cubic Ni3PdSi8 (No. 221)
functional: r2SCAN+rVV10
density of states N(E) averaged over approximately E_F ± 0.4 eV: 0.260 states/eV per atom

tetragonal TlAlPAs (No. 115)
functional: PET-OMAD-S (machine-learned potential)
min. optical phonon freq. at Γ (imag. as negative): 34.63 cm^-1

Ti2PtIn (P4/mmm)
functional: GGA-PBEsol
elastic-constant Debye temperature T_D: 294.0 K

monoclinic Sr4Ca2P3At3 (No. 12)
functional: GGA-PBEsol
remark: doubtful
effective mass of electrons: 0.44 m_e

hexagonal Ni2Ge (No. 194), +2% biaxial strain parallel to (0001)
functional: r²SCAN
ε_⊥ (normal to the (0001) plane): -1.242 %

tetragonal CdSiN2 (No. 122), +2.4% biaxial strain parallel to (001), zero out-of-plane strain
functional: GGA-PBEsol
min. optical phonon freq. at Γ (imag. as negative): 116.0 cm^-1
orientationally averaged electronic relative permittivity ε_r,∞: 6.023
isotropically averaged refractive index n(λ → ∞): 2.454
birefringence (n_e − n_o): -0.075

trigonal Mg3Cd3Se5Te (No. 156)
functional: optB88-vdW
effective mass of electrons: 0.11 m_e

tetragonal TiPtZn (No. 129)
functional: HSE
min. optical phonon freq. at Γ (imag. as negative): 83.42 cm^-1

cubic La3SnO (No. 221), +0.8% biaxial strain parallel to (001)
functional: SevenNet-0 (machine-learned potential)
remark: without LO-TO splitting
top zone-centre optical mode: 168 cm^-1

trigonal PbAs2O6 (No. 162)
functional: PET-OMat-S (machine-learned potential)
mean κ_lat (T = 300 K): 6.234 W/(m K)
κ_ph(300 K) perpendicular to the c axis: 8.051 W/(m K)
c-axis lattice thermal conductivity at 300 K: 2.600 W/(m K)
mean phonon thermal conductivity κ_ph at 300 K, excluding phonon-isotope scattering: 6.246 W/(m K)

rhombohedral MgAl2Se4 (No. 166)
functional: rVV10
calculated minimum direct band gap: 0.855 eV

tetragonal CSi3 (No. 115)
functional: HISS
calculated VBM–CBM gap: 0.00 eV

rhombohedral MgCd3SeS3 (No. 160)
functional: GGA-PBEsol
V/N: 25.0 Å³/atom

trigonal Sr2CdI6 (No. 162)
functional: HSE06+D3
calculated minimum direct band gap: 3.522 eV

orthorhombic NbTiMo4 (No. 35)
functional: SevenNet-l3i5 (machine-learned potential)
min. optical phonon freq. at Γ (imag. as negative): 41.26 cm^-1

hexagonal Ca3As2P (No. 189), under uniaxial strain of -0.75% in the [0001] direction
functional: HSE
min. optical phonon freq. at Γ (imag. as negative): 92.19 cm^-1

Sc3In3ZrSe8 (R-3m)
functional: PET-OMAD-S+D3(BJ) (machine-learned potential)
ΔH_f: -1.20 eV per atom

orthorhombic AgCNS (No. 58)
functional: WC
calculated VBM–CBM gap: 2.39 eV
lab value: AgCNS (C2/c): band gap 3.4 eV (powder, nanostructure, diffuse reflectance)

rhombohedral In2Ga3AsBi4 (No. 160)
functional: r²SCAN
mass per unit volume: 6.880 g cm⁻³
average nearest-neighbor distance ⟨d_NN⟩: 2.703 Å
unit-cell edge length a: 4.522 Å
c-axis lattice parameter: 55.19 Å
mean distance d_avg of the 4 nearest atoms from the Bi site: 2.795 Å

rhombohedral PbCdSe2 (No. 160)
functional: HSE
calculated VBM–CBM gap: 1.69 eV

rhombohedral BeCdHg3S5 (No. 160)
functional: GGA-PBEsol
bulk elastic modulus: 63 GPa

monoclinic YInNb2O8 (No. 3)
functional: PET-OMAD-S (machine-learned potential)
V/N: 12.2 Å³/atom

triclinic SrGaB2S3O3 (No. 1)
functional: GGA-PBEsol
V/N: 15.1 Å³/atom

rhombohedral MgZnO2 (No. 166), shear strain of +3.6% between the [0001] and [11-20] directions
functional: HSE
calculated minimum direct band gap: 4.769 eV
lab value: MgZnO2 (alloy, P63mc): band gap 4.5 eV (film)